Calculated properties

| formula | symmetry | experiment | functional | result |
|---|---|---|---|---|
| tetragonal titanium nitride (TiN) | I4/mmm | TiN (Fm-3m): density 5.43 g/cm³ (theoretical density) | DFT (PBEsol) | ρ_calc 5.523 g/cm³; mean nearest-neighbour distance 2.102 Å; average distance from Ti to its 6 nearest neighbors 2.103 Å |
| cubic Si₄Ge₃C | P-43m | - | DFT (PBE) | ρ_calc 3.853 g/cm³; mean nearest-neighbour distance 2.164 Å; lattice parameter a 5.284 Å; average distance from C to its 4 nearest neighbors 2.031 Å; average distance from Ge to its 4 nearest neighbors 2.386 Å |
| cubic Ga₄As₃N | P-43m | - | DFT (r2SCAN) | ρ_calc 5.538 g/cm³; mean nearest-neighbour distance 2.204 Å; lattice parameter a 5.374 Å; average distance from N to its 4 nearest neighbors 2.072 Å; average distance from As to its 4 nearest neighbors 2.424 Å |
| monoclinic ZrMoSeTe₃ | Pm | - | rev-vdW-DF2 | ρ_calc 6.777 g/cm³; mean nearest-neighbour distance 2.716 Å; lattice parameter a 6.318 Å; b lattice parameter 3.619 Å; c 13.91 Å; β angle of the conventional unit cell 90.11 degrees |
| monoclinic ZnSnO₂ | Cm | - | DFT (PBEsol) | ρ_calc 5.608 g/cm³; mean nearest-neighbour distance 2.080 Å; lattice parameter a 13.94 Å; b lattice parameter 5.369 Å; c 5.184 Å; β angle of the conventional unit cell 98.25 degrees |
| monoclinic WMo₂VSO₇ | Cm | - | PBE+D3(BJ) | ρ_calc 6.482 g/cm³; mean nearest-neighbour distance 2.031 Å; lattice parameter a 21.49 Å; b lattice parameter 2.846 Å; c 4.907 Å; β angle of the conventional unit cell 103.0 degrees |
| Y2ScInAlN5 | Imm2 | - | DFT (r2SCAN) | ρ_calc 5.778 g/cm³; mean nearest-neighbour distance 2.247 Å; lattice parameter a 3.245 Å; b lattice parameter 4.697 Å; c 16.39 Å; average distance from Sc to its 6 nearest neighbors 2.278 Å |
| orthorhombic ordered Sn₀.₃₇₅Si₀.₁₂₅Ge₀.₅ | Fmm2 | - | DFT (r2SCAN) | ρ_calc 5.226 g/cm³; mean nearest-neighbour distance 2.522 Å; lattice parameter a 8.456 Å; b lattice parameter 8.461 Å; c 11.99 Å; average distance from Sn to its 4 nearest neighbors 2.676 Å |
| monoclinic PtPdCo₂SiGe₃ | Pm | - | DFT (PBE) | ρ_calc 9.488 g/cm³; mean nearest-neighbour distance 2.381 Å; lattice parameter a 5.408 Å; b lattice parameter 3.527 Å; c 6.106 Å; β angle of the conventional unit cell 90.62 degrees |
| In3AlAsP2Sb | Ima2 | - | DFT (r2SCAN) | ρ_calc 4.806 g/cm³; mean nearest-neighbour distance 2.512 Å; lattice parameter a 8.526 Å; b lattice parameter 8.484 Å; c 12.04 Å; average distance from P to its 4 nearest neighbors 2.557 Å |
| monoclinic Sc₂In₂Al₃GaN₈ | C2/m | - | DFT (PBEsol) | ρ_calc 5.910 g/cm³; mean nearest-neighbour distance 2.118 Å; lattice parameter a 10.62 Å; b lattice parameter 6.115 Å; c 6.187 Å; β angle of the conventional unit cell 125.5 degrees |
| monoclinic ScInGa₂Al₄O₁₂ | Pm | - | DFT (PBEsol) | ρ_calc 4.744 g/cm³; mean nearest-neighbour distance 1.866 Å; lattice parameter a 6.111 Å; b lattice parameter 3.033 Å; c 11.71 Å; β angle of the conventional unit cell 104.9 degrees |
| triclinic Cu₂ZnSnSe₃S | P1 | - | DFT (PBEsol) | ρ_calc 5.506 g/cm³; mean nearest-neighbour distance 2.347 Å; lattice parameter a 5.591 Å; b lattice parameter 5.595 Å; c 6.836 Å; average distance from S to its 4 nearest neighbors 2.330 Å |
| orthorhombic Cs₂PdHgI₅Cl | Fmm2 | - | DFT (PBE) | ρ_calc 4.807 g/cm³; mean nearest-neighbour distance 2.900 Å; lattice parameter a 11.96 Å; b lattice parameter 12.23 Å; c 11.73 Å; average Cl nearest-neighbor distance 2.381 Å |
| CsKPdBr4 | Pmmm | - | DFT (PBE) | ρ_calc 3.509 g/cm³; mean nearest-neighbour distance 2.802 Å; lattice parameter a 4.663 Å; b lattice parameter 7.509 Å; c 8.082 Å; average distance from K to its 8 nearest neighbors 3.519 Å |
| orthorhombic In₅AlAs₅P | Pmm2 | - | DFT (r2SCAN) | ρ_calc 5.167 g/cm³; mean nearest-neighbour distance 2.561 Å; lattice parameter a 4.235 Å; b lattice parameter 12.77 Å; c 5.981 Å; average distance from P to its 4 nearest neighbors 2.521 Å |
| orthorhombic palladium monogermanide | - | a = 5.782, b = 3.481, c = 6.259 Å (diffraction, on the paper's own axes) | DFT (PBEsol) | ρ_calc 9.397 g/cm³; mean nearest-neighbour distance 2.484 Å; lattice parameter a 5.721 Å; b lattice parameter 3.567 Å; c 6.202 Å; average distance from Pd to its 10 nearest neighbors 2.720 Å |
| NaLaHf2O6 | I-42m | - | DFT (PBE) | ρ_calc 7.505 g/cm³; mean nearest-neighbour distance 2.183 Å; lattice parameter a 5.715 Å; c 8.330 Å; average distance from Hf to its 6 nearest neighbors 2.089 Å |
| SrCaTi2O6 | Fm-3m | - | DFT (PBEsol) | ρ_calc 4.587 g/cm³; mean nearest-neighbour distance 2.094 Å; lattice parameter a 7.734 Å; average distance from Sr to its 12 nearest neighbors 2.734 Å; average distance from Ca to its 12 nearest neighbors 2.734 Å |
| rhombohedral BaPbTi₂O₆ | R3m | - | DFT (PBEsol) | ρ_calc 7.121 g/cm³; mean nearest-neighbour distance 2.029 Å; lattice parameter a 5.599 Å; c 13.82 Å; average distance from Ba to its 12 nearest neighbors 2.809 Å; average distance from Pb to its 12 nearest neighbors 2.816 Å |
| tetragonal ordered Sc₀.₅Al₀.₅N | P-4m2 | - | DFT (PBE) | ρ_calc 3.296 g/cm³; mean nearest-neighbour distance 1.982 Å; average distance from Al to its 4 nearest neighbors 1.946 Å; average distance from Sc to its 4 nearest neighbors 2.088 Å |
| orthorhombic Sn₂SiGe₃ | Cmc2₁ | - | DFT (PBE) | ρ_calc 4.972 g/cm³; mean nearest-neighbour distance 2.510 Å; lattice parameter a 12.68 Å; b lattice parameter 7.323 Å; c 6.956 Å; average distance from Si to its 4 nearest neighbors 2.434 Å |
| rhombohedral Mo₂AlN₃ | R32 | - | DFT (PBEsol) | ρ_calc 7.643 g/cm³; mean nearest-neighbour distance 2.083 Å; lattice parameter a 4.907 Å; c 16.31 Å; average distance from Al to its 6 nearest neighbors 2.071 Å |
| monoclinic niobium pentoxide (Nb₂O₅) | C2/m | Nb2O5 (phase not stated): density 4.46 g/cm³ | DFT (PBE) | ρ_calc 3.469 g/cm³; b lattice parameter 6.737 Å; average distance from Nb to its 5 nearest neighbors 1.942 Å |
| monoclinic Pd₃PtGe₂Si₂ | Pm | - | DFT (PBEsol) | ρ_calc 9.728 g/cm³; mean nearest-neighbour distance 2.461 Å; lattice parameter a 5.671 Å; b lattice parameter 3.535 Å; c 6.096 Å; β angle of the conventional unit cell 90.05 degrees |
| monoclinic Ge₂Bi₂Te₅ | Cm | Ge2Bi2Te5 (trigonal, P-3m1): density 7.17 g/cm³ (293 K, calculated from lattice parameters) | DFT (PBEsol) | ρ_calc 7.112 g/cm³; mean nearest-neighbour distance 2.870 Å; lattice parameter a 13.53 Å; b lattice parameter 6.088 Å; c 9.547 Å; β angle of the conventional unit cell 134.5 degrees |
| monoclinic Hg₂AlIn₃Se₈ | C2 | - | DFT (PBEsol) | ρ_calc 6.075 g/cm³; mean nearest-neighbour distance 2.543 Å; lattice parameter a 8.177 Å; b lattice parameter 11.47 Å; c 8.184 Å; β angle of the conventional unit cell 90.06 degrees |
| Ge3P4 | P63/m | - | DFT (PBE) | ρ_calc 3.347 g/cm³; mean nearest-neighbour distance 2.375 Å; lattice parameter a 10.02 Å; c 3.899 Å; average distance from Ge to its 4 nearest neighbors 2.387 Å |
| monoclinic NbWHf₂O₈ | Pm | - | DFT (r2SCAN) | ρ_calc 8.716 g/cm³; mean nearest-neighbour distance 2.020 Å; lattice parameter a 4.862 Å; b lattice parameter 3.069 Å; c 9.725 Å; β angle of the conventional unit cell 90.00 degrees |
| CsKH6SnO6 | R3 | - | DFT (PBE) | ρ_calc 3.532 g/cm³; mean nearest-neighbour distance 1.317 Å; lattice parameter a 7.198 Å; c 12.35 Å; average distance from K to its 6 nearest neighbors 2.890 Å; average distance from Cs to its 6 nearest neighbors 2.914 Å |
| monoclinic HfZrGeTiO₈ | P2 | - | DFT (PBE) | ρ_calc 5.587 g/cm³; mean nearest-neighbour distance 1.946 Å; lattice parameter a 5.477 Å; b lattice parameter 5.494 Å; c 5.790 Å; β angle of the conventional unit cell 117.9 degrees |
| cubic ordered AlAs₀.₇₅P₀.₂₅ | P-43m | - | DFT-LDA | ρ_calc 3.466 g/cm³; mean nearest-neighbour distance 2.398 Å; lattice parameter a 5.585 Å; average distance from P to its 4 nearest neighbors 2.377 Å; average distance from As to its 4 nearest neighbors 2.433 Å |